Calculated properties

| crystal | symmetry | case | measured | theory | remark | bulk modulus B [GPa] |
|---|---|---|---|---|---|---|
| ordered AlAs0.5Sb0.5 | R3m | - | - | LDA | - | 63 |
| ordered Sc0.875Ga0.125N | P2/m | - | - | PET-OMat-S (machine-learned potential) | - | 194 |
| ZnGeN2 | R3m | - | - | GGA-PBEsol | - | 163 |
| InAu4Sb | F-43m | - | - | MACE-MPA-0 (machine-learned potential) | - | 84 |
| EuGeN2 | P3m1 | - | - | PET-OMat-S (machine-learned potential) | - | 83 |
| MgGeN2 | P3m1 | - | - | MACE-MPA-0+D3(BJ) (machine-learned potential) | - | 136 |
| α-SnS | Pnma | - | bulk modulus 36.6 GPa (synchrotron powder XRD under pressure) | LDA | - | 49 |
| AlTaB4 | Pmmm | - | - | GGA-PBEsol | - | 249 |
| Ca2H2ClBr | P4mm | - | - | PBE+D3(BJ) | - | 37 |
| rock-salt ZnS | Fm-3m | - | bulk modulus 103.6 GPa (6-coordinate, high-pressure phase) | MACE-MPA-0 (machine-learned potential) | - | 84 |
| Zn4SSe2Te | Amm2 | - | - | PET-OMAD-S (machine-learned potential) | - | 60 |
| wurtzite GaP | P63mc | - | GaP (F-43m): bulk modulus 89.3 GPa | r²SCAN | - | 88 |
| AuCu3-type In3Sc | - | - | - | GGA-PBEsol | - | 66 |
| hexagonal Gd2O3 | P-3m1 | - | Gd2O3 (C-type cubic, Ia-3): bulk modulus 134 GPa (B0' fixed at 4) | GGA-PBE | - | 133 |
| CuY2NaS4 | Cmcm | - | - | PET-MAD-S 1.6 (machine-learned potential) | - | 55 |
| AuFeO2 | C2/m | - | - | MACE-MPA-0 (machine-learned potential) | doubtful | 133 |
| ordered AlP0.5Sb0.5 | P4/mmm | - | - | GGA-PBEsol | - | 82 |
| HLuO2 | Pa-3 | on the lattice of HInO2 | - | GGA-PBEsol | - | 209 |
| Ba2FeTaO6 | P4/mmm | - | - | PET-OMat-S (machine-learned potential) | not the ground state | 142 |
| AlAgCaLi | F-43m | - | - | GGA-PBE | - | 42 |
| Ge7S3Se4 | R3m | R3m order with 29% unlike pairs | - | MACE-MPA-0 (machine-learned potential) | - | 38 |
| bcc Fe | Im-3m | - | bulk modulus 164 GPa (alpha (bcc), powder, 298 K, X-ray diffraction in diamond anvil cell) | LDA | - | 244 |
| CdSe | F-43m | on the lattice of CdS | unstrained CdSe (wurtzite, P63mc): bulk modulus 53 GPa | PBE+D3(BJ) | - | 85 |
| NbN | Fm-3m | on the lattice of ZrN | unstrained NbN (Fm-3m): bulk modulus 348 GPa | GGA-PBEsol | - | 193 |
| PdPtGeSi | Pmc2_1 | - | - | SevenNet-0 (machine-learned potential) | - | 131 |
| ordered Al0.5InGa0.5O3 | R3 | - | - | SevenNet-0 (machine-learned potential) | - | 176 |
| GaAlPSb | Pmm2 | - | - | SevenNet-0 (machine-learned potential) | - | 59 |
| GaSc2N3 | P-3m1 | on the lattice of Sc2AlN3 | - | SevenNet-l3i5 (machine-learned potential) | - | 233 |
| SnSi2 | I4/mmm | - | - | GGA-PBEsol | - | 65 |
| Sc2InN3 | P-3m1 | - | - | GGA-PBE | - | 187 |
| ordered Hg0.5Zn0.5 | P4/mmm | - | - | LDA | - | 77 |
| VPtTe4 | P-3m1 | - | - | PET-OMat-S (machine-learned potential) | - | 35 |